Simulation summary

Formula & Symmetry & System & Method & Remark & Result & measured \\
\hline
lead titanium zirconium oxide Pb2TiZrO6 & Amm2 & - & PBEsol & - & lowest ω_opt(Γ) (< 0 if imaginary) -56.74 cm^-1; ε_∞ (isotropic average) 6.678; static refractive index n(0) averaged over directions 2.584 & PbZr0.5Ti0.5O3 (alloy, P4mm): refractive index 2.54 (film, ellipsometry at 633 nm); PbZr0.5Ti0.5O3 (perovskite, P4mm): electronic permittivity 5.64 (film, spectroscopic ellipsometry) \\
Ti3Mo5 intermetallic & C2/m & - & PBEsol & - & calculated density 8.441 g cm⁻³; avg. NN distance r_NN 2.647 Å; unit-cell edge length a 10.32 Å; cell parameter along the b axis 8.654 Å; lattice parameter c 2.790 Å; conventional-cell β 100.3 degrees & - \\
ordered Sn0.25Si0.75O2 & C2 & +1% uniaxial strain along [001] & LDA & - & cell volume per atom 14.5 Å3/atom & - \\
ScBi2TiO6 & R3 & -3% biaxial strain in the (0001) plane & r2SCAN+rVV10 & - & density of states N(E) averaged over approximately E_F ± 0.2 eV 0.589 states/eV per atom & - \\
MoCrO6 & Amm2 & +1.5% biaxial strain in the (001) plane, other dimensions held & PBEsol & - & electron band mass 1.00 mₑ & - \\
zinc-blende aluminum phosphide & F-43m & +2% biaxial strain in the (001) plane, other dimensions held & PBEsol & without LO-TO splitting & maximum zone-center phonon frequency (no LO-TO splitting) 416 cm^-1 & unstrained AlP (zincblende, F-43m): zone-centre TO phonon 54.5 meV \\
BTO & C2221 & - & PBEsol & - & cell volume per atom 13.0 Å3/atom & BaTiO3 (R3m): volume 12.84 Å³/atom (diffraction) \\
WNb2VO8 & Pm & - & PBEsol & - & formation energy from the elements -2.40 eV atom⁻¹ & - \\
cesium copper fluoride Cs2CuF4 & I4/mmm & - & PBEsol & doubtful: the cells may be in different spin or electronic states, so their differences needn't come from the stated change & total magnetic moment per atom 0.14 μB per atom & - \\
tungsten disulfide & - & two-dimensional structure, +1% biaxial strain in its plane & Stillinger-Weber (force field) & - & energy difference ΔE with respect to the unstrained lattice 2.623 meV atom⁻¹; average in-plane stress (tensile positive) 1.474 N/m & - \\
half-Heusler MgPtSb & - & - & LDA & without LO-TO splitting & maximum zone-center phonon frequency (no LO-TO splitting) 237 cm^-1 & - \\
Ga5BN4P2 & P3m1 & - & PET-OMAD-S (machine-learned potential) & - & incompressibility 146 GPa & - \\